r2SCANh gives BeClF in P21/c a calculated least direct gap of 7.99 eV, a density of 1.82 g/cm³ and an energy above competing phases of 9 meV/atom. HSE06 hybrid DFT predicts that Tl5Se2I in I4/mcm has a calculated least direct gap of 1.03 eV. HSE06 hybrid DFT gives SrCaCu4S4 in P21/m a calculated least direct gap of 2.01 eV. HSE06 hybrid DFT predicts that KNaPdF6 in P4/nmm has a calculated least direct gap of 4.30 eV. r2SCAN+U+rVV10 gives Cs2CoBr4 in Pnma a calculated least direct gap of 3.37 eV. r2SCAN+rVV10 gives zinc aluminum telluride in C2/m a calculated least direct gap of 1.77 eV. HSE06 hybrid DFT gives MgAuF5 in P-1 a calculated least direct gap of 4.52 eV. r2SCAN meta-GGA predicts that TlSr2O3Br in P-6m2 has a calculated least direct gap of 2.63 eV. r2SCAN meta-GGA predicts that Ba4Fe4O9F2 in P2 has a calculated least direct gap of 1.73 eV. HSE06 hybrid DFT gives K2CeF6 in P-3m1 a calculated least direct gap of 5.41 eV. r2SCAN meta-GGA predicts that KB2H7 in Pca21 has a calculated least direct gap of 7.21 eV. r2SCAN+U predicts that TlFeO2 in R32 has a calculated least direct gap of 3.03 eV. HSE06 hybrid DFT predicts that Li3TaS4 in I-43m has a calculated least direct gap of 2.95 eV and a density of 3.52 g/cm³. HSE06 hybrid DFT predicts that TlSnTe2 in I-42m has a calculated least direct gap of 0.97 eV. HSE06 hybrid DFT gives Ra3Pr2O6 in R3 (remark: 4f levels left out) a calculated least direct gap of 3.89 eV. r2SCAN+U gives Cs2CrCl5 in P4/mmm a calculated least direct gap of 2.02 eV. r2SCAN+rVV10 predicts that GeH2As2O8·H2O in P1 has a calculated least direct gap of 4.34 eV. DFT (PBE) predicts that Ba3CrS5 in I4/mcm has a calculated least direct gap of 0.65 eV. HSE06 hybrid DFT gives Ra2AcBiO6 in Fm-3m a calculated least direct gap of 4.00 eV and a density of 8.97 g/cm³. HSE06 hybrid DFT gives PbCu2O2 in C2/c a calculated least direct gap of 1.72 eV. When it is measured, the band gap is 1.7 eV (powder, optical measurement). HSE06 hybrid DFT predicts that CsLi3Cd2S4 in I-4m2 has a calculated least direct gap of 3.21 eV, a density of 3.64 g/cm³ and an energy above competing phases of 28 meV/atom. DFT (PBE) predicts that K2BaCl4 in I-42d has a calculated least direct gap of 5.21 eV. HSE06 hybrid DFT predicts that vacancy-ordered double perovskite cesium hexaiodotellurate has a calculated least direct gap of 2.22 eV. r2SCAN+D4 gives CNSI in P21 a calculated least direct gap of 2.07 eV.